First-principles data

Q: What does PBE+D3(BJ) give for MgI2O6 (P3)?
A: The cell parameter a is 5.587 Å, the c lattice constant is 4.706 Å, the mass density is 4.883 g cm⁻³, the mean NN distance is 1.868 Å, the shortest bond length from O to its first coordination sphere is 1.837 Å and the first-shell O bond distance (max.) is 2.083 Å.

As measured, unstrained ZnO (Fm-3m) has a = 4.28 Å (powder, energy-dispersive synchrotron X-ray diffraction). As measured, unstrained ZnO (rock salt, Fm-3m) has a density of 6.91 g/cm³.
Task: estimate the DFT-PBE result for B1 zinc oxide (-2% isotropic strain within the (111) plane).
Answer: cell parameter a 4.305 Å, mass density 6.783 g cm⁻³, mean NN distance 2.152 Å, shortest bond length from O to its first coordination sphere 2.152 Å, first-shell O bond distance (max.) 2.152 Å and ε$_{⊥}$ (normal to the (111) plane) 1.631 %

Task: estimate the DFT-PBEsol result for V$_{2}$WNb$_{2}$C$_{5}$ (#166) (+1% isotropic strain within the (0001) plane).
Answer: cell parameter a 3.081 Å, c lattice constant 36.81 Å, mass density 8.751 g cm⁻³, mean NN distance 2.147 Å, shortest bond length from C to its first coordination sphere 2.112 Å and first-shell C bond distance (max.) 2.216 Å

Q: What does DFT-PBE give for a freestanding sheet of CdSiSeTe$_{2}$?
A: The cell parameter a is 3.837 Å, the mean NN distance is 2.781 Å, the thickness between the outermost atoms is 6.866 Å, the shortest bond length from Cd to its first coordination sphere is 2.918 Å and the first-shell Cd bond distance (max.) is 2.924 Å.